{"formula": "rhombohedral SnB2VO6", "sg": "R-3", "case": "-2.4% uniaxial deformation along [0001], cell otherwise fixed", "xc": "HSE06 hybrid DFT", "avg. NN distance rNN [Å]": 1.538, "smallest first-neighbour distance of vanadium [Å]": 1.917, "largest V–ligand distance in the first coordination shell [Å]": 1.917}
{"formula": "monoclinic Sn3STe2", "sg": "Cm", "xc": "r2SCAN meta-GGA", "formation energy [eV atom⁻¹]": -0.30}
{"formula": "Er3GaO", "sg": "Pm-3m", "xc": "HSE06 hybrid DFT", "N(E) within ~0.2 eV of EF [states/eV per atom]": 0.506, "spin polarization ratio near the Fermi energy [%]": 10.73, "maximum atom-resolved spin moment [Bohr magnetons]": 3.035}
{"formula": "triclinic Co8P8Te5Se3", "sg": "P1", "xc": "r2SCAN meta-GGA", "remark": "doubtful: the cell isn't fully relaxed", "volume per atom [A^3/atom]": 16.1}
{"formula": "trigonal Mn3ZnSeTe3", "sg": "P3m1", "xc": "HSE06 hybrid DFT", "maximum atom-resolved spin moment [Bohr magnetons]": 4.558}
{"formula": "Fe12Al3Ga", "sg": "Imm2", "case": "spins alternating (010) planes", "xc": "r2SCAN meta-GGA", "remark": "doubtful: it includes the strain energy of another functional's geometry", "total energy with respect to the ferromagnetically initialised solution [meV per Fe atom]": 303.1}
{"formula": "MgZn3Se2Te2", "sg": "Cmm2", "xc": "PET-MAD-S 1.6 (machine-learned potential)", "min. optical phonon freq. at Γ (imag. as negative) [cm^-1]": 62.80}
{"formula": "Sc3GaO6", "sg": "R3", "xc": "DFT (PBEsol)", "strong-absorption onset (α = 10 μm⁻¹) [eV]": 4.589, "589 nm reflectivity [%]": 15.16, "refractive index at 589 nm": 2.275, "extinction coefficient at 589 nm": 0.000, "refractive index at 193 nm": 2.387, "extinction coefficient at 193 nm": 1.191}
{"formula": "tetragonal ZnHg4Se2Te3", "sg": "I-4m2", "case": "(001) plane strained biaxially by -0.5%", "xc": "Stillinger-Weber (force field)", "volume per atom [A^3/atom]": 30.2}
{"formula": "orthorhombic Ca2In6SiGe", "sg": "Amm2", "xc": "r2SCAN meta-GGA", "remark": "doubtful", "mass per unit volume [g/cm^3]": 5.461}
{"formula": "CaIn2O4", "sg": "Fd-3m", "xc": "r2SCAN meta-GGA", "bulk modulus K [GPa]": 136}
{"formula": "triclinic MnPd4", "sg": "P-1", "case": "+1% [010] uniaxial strain", "xc": "r2SCAN meta-GGA", "N(E) within ~0.4 eV of EF [states/eV per atom]": 0.976, "maximum atom-resolved spin moment [Bohr magnetons]": 4.191, "strain energy [meV/atom]": 0.749, "applied uniaxial stress (σ > 0 for tension) [GPa]": 1.485}
{"formula": "monoclinic C2H9N4O4P", "sg": "Cc", "xc": "r2SCAN+D3(BJ)", "computed band gap Eg [eV]": 5.46}
{"formula": "trigonal NbRe2S3Se3", "sg": "P3m1", "xc": "r2SCAN+D3(BJ)", "mass per unit volume [g/cm^3]": 7.514, "avg. NN distance rNN [Å]": 2.454, "lattice constant a [Å]": 3.357, "unit cell dimension c [Å]": 18.08, "⟨d⟩ from the Re site to its 6 NNs [Å]": 2.450}
{"formula": "L12 TiPd3", "experimental value": "volume 13.94 Å³/atom (diffraction)", "xc": "DFT (PBEsol)", "volume per atom [A^3/atom]": 14.4}
{"formula": "trigonal CoNiV2Sb4", "sg": "P312", "xc": "PET-OMat-S (machine-learned potential)", "remark": "doubtful: it relaxed to a cell whose proportions differ from the given one's by over 8%", "transverse elastic wave velocity in the polycrystal [km/s]": 2.569, "Debye temperature from elastic constants [K]": 323.7}